Formula	Symmetry	System	Theory	Remark	Result	measured
Cs2CuMnCl6	I4/mmm	(100) surface, 10.8 Å film	r2SCAN+rVV10	-	largest spin moment on one atom 4.269 μB	-
cotunnite HfO$_2$	-	W$_\text{Hf}$ center, 1 in every 8 substituted	DFT-r2SCAN	doubtful	largest spin moment on one atom 1.022 μB	-
Ge$_2$OF$_4$	#9	H$_\text{i}$[0] center, calculated in a cell of 28 atoms	r2SCAN+rVV10	doubtful: the result may have an error that comes from the set-up or the analysis	largest spin moment on one atom 0.169 μB	-
Si$_2$N$_2$O	#36	Mo$_\text{Si}$ center, 1 in every 24 substituted	DFT-r2SCAN	doubtful: two programs disagree under PBEsol	largest spin moment on one atom 1.058 μB	-
NbCaO$_3$	#161	Fe$_\text{Ca}$ center, 1 in every 6 substituted	DFT-HSE06	-	largest spin moment on one atom 3.123 μB	-
ZrFe$_2$O$_5$	#63	-	DFT-r2SCAN	-	largest spin moment on one atom 3.966 μB	-
Ta$_2$Ba$_4$O$_9$	#176	Br$_\text{O}$ center (4-fold site), 1 in every 18 substituted	DFT-r2SCAN	doubtful: differences from other cells or methods may come from unequal k-meshes, smearings or other settings	largest spin moment on one atom 0.280 μB	-
ReMo$_4$S$_5$Se$_5$	#1	-	HISS	-	largest spin moment on one atom 0.907 μB	-
PbNiSr$_3$O$_6$	#167	-	DFT-r2SCAN	-	largest spin moment on one atom 1.628 μB	-
AlCu$_3$Nb$_2$ (10$\bar{1}$0) surface	#194	film 4.3 angstroms in thickness	HSE12s	-	largest spin moment on one atom 0.748 μB	-
hexagonal Gd$_2$O$_2$S (10$\bar{1}$1) surface	#164	film 11.8 angstroms in thickness	DFT-r2SCAN	-	largest spin moment on one atom 6.923 μB	-
MnCu$_2$SiS$_4$	#31	-	DFT (LDA)	-	largest spin moment on one atom 4.563 μB	ordered moment 4.1 μB (for Mn, 2 K, neutron powder diffraction)
MoV$_2$O$_6$ (001) surface	#136	film 12.3 angstroms in thickness	DFT-r2SCAN	doubtful	largest spin moment on one atom 1.336 μB	-
Hf2FeIr2CoGa2	P-4m2	neutral Co vacancy, 32-atom cell	DFT-PBEsol	-	largest spin moment on one atom 0.856 μB	-
CrNaSe$_2$ (11$\bar{2}$0) surface	#160	film 3.7 angstroms in thickness	r2SCAN+SOC	-	largest spin moment on one atom 3.222 μB; largest orbital moment on one atom, in size 0.005 μB	-
Ga$_{11}$NbSe$_{18}$	#1	-	r2SCAN+D3(BJ)	-	largest spin moment on one atom 1.224 μB	-
Ga$_2$MnO$_4$ (110) surface	#12	film 8.6 angstroms in thickness	DFT-r2SCAN	not the ground state	largest spin moment on one atom 4.318 μB	-
Cs2LiFeCl6	Fm-3m	(110) surface, 7.1 Å film	DFT-PBEsol	not the ground state	largest spin moment on one atom 3.819 μB	-
UCs$_2$I$_5$Br	#107	-	DFT-r2SCAN	-	largest spin moment on one atom 2.129 μB; energy of mixing from Cs2UBr6 and Cs2UI6 in the Fm-3m structure -18.10 meV/atom	-
BiCu$_2$AgF$_8$	#97	-	r2SCAN+rVV10	-	largest spin moment on one atom 0.762 μB	-
TaNbVO6	Cm	-	LDA+U	-	largest spin moment on one atom 2.659 μB	-
MnCr2O8	P-3	sheet, 1 layer	HISS	-	largest spin moment on one atom 2.717 μB	-
SnFeMnTa (110) surface	#216	film 8.6 angstroms in thickness	r2SCAN+rVV10	-	largest spin moment on one atom 3.715 μB	-
V$_3$WSe$_8$	#8	-	HSE06+D3(BJ)	-	largest spin moment on one atom 1.398 μB	-